crystal & space group & system & lab value & method & result \\
\hline
CsNiF₃ & R3m & - & CsNiF3 (P63/mmc): ordered moment 2.26 μB (for Ni, neutron diffraction) & HSE & theoretical largest E_g near the Fermi energy 6.152 eV; theoretical E_LUMO − E_HOMO 6.152 eV; highest spin moment of any atom 1.780 μB \\
HgGaAlTe₄ & I4̄ & silver dopant on a mercury site, 1-in-5 replacement & - & rev-vdW-DF2 & theoretical largest E_g near the Fermi energy 1.285 eV; theoretical E_LUMO − E_HOMO 0.000 eV \\
Mg₂Cd₄HgSe₇ & R3m & - & - & r²SCAN & theoretical largest E_g near the Fermi energy 0.725 eV; theoretical E_LUMO − E_HOMO 0.725 eV \\
CaWO4 & C2/c & - & - & PBE0 & theoretical largest E_g near the Fermi energy 6.460 eV; theoretical E_LUMO − E_HOMO 6.460 eV \\
Ga₂O₃ & R3m & - & Ga2O3 (phase not stated): band gap 4.8 eV (native surface oxide on Ga) & WC & theoretical largest E_g near the Fermi energy 1.883 eV; theoretical E_LUMO − E_HOMO 1.883 eV \\
K₃CuC₄N₄ & R3c & neutral native potassium interstitial, 48 atoms/cell & - & DD-r²SCANH & theoretical largest E_g near the Fermi energy 5.605 eV; theoretical E_LUMO − E_HOMO 1.563 eV; total spin magnetic moment of the cell 1 μB; highest spin moment of any atom 0.060 μB \\
Mg2PbF6 & P-31m & neutral F vacancy, 27-atom cell & - & DD-PBE0 & theoretical largest E_g near the Fermi energy 4.653 eV; theoretical E_LUMO − E_HOMO 3.322 eV; total spin magnetic moment of the cell 1 μB; highest spin moment of any atom 0.281 μB \\
alpha-Ge₃N₄ & - & rhenium dopant on a germanium site (site 2 of 2), 1-in-12 replacement & - & HSE & theoretical largest E_g near the Fermi energy 1.537 eV; theoretical E_LUMO − E_HOMO 1.537 eV; total spin magnetic moment of the cell 1 μB \\
TiSn₃S₆Se₂ & P3m1 & - & - & HSE06+D3(BJ) & theoretical largest E_g near the Fermi energy 1.023 eV; theoretical E_LUMO − E_HOMO 1.023 eV \\
Zn₂Si₃O₈ & C2/m & - & - & r²SCAN & theoretical largest E_g near the Fermi energy 3.694 eV; theoretical E_LUMO − E_HOMO 3.694 eV \\
ScIn₄N₅ & Cm & silicon dopant on an indium site (site 4 of 4), 1-in-12 replacement & - & GGA-PBEsol & theoretical largest E_g near the Fermi energy 0.633 eV; theoretical E_LUMO − E_HOMO 0.000 eV \\
ZrSnS2Te2 & Cm & neutral Sn-on-Te antisite (site 1 of 3), 24-atom cell & - & TASK & theoretical largest E_g near the Fermi energy 0.680 eV; theoretical E_LUMO − E_HOMO 0.680 eV \\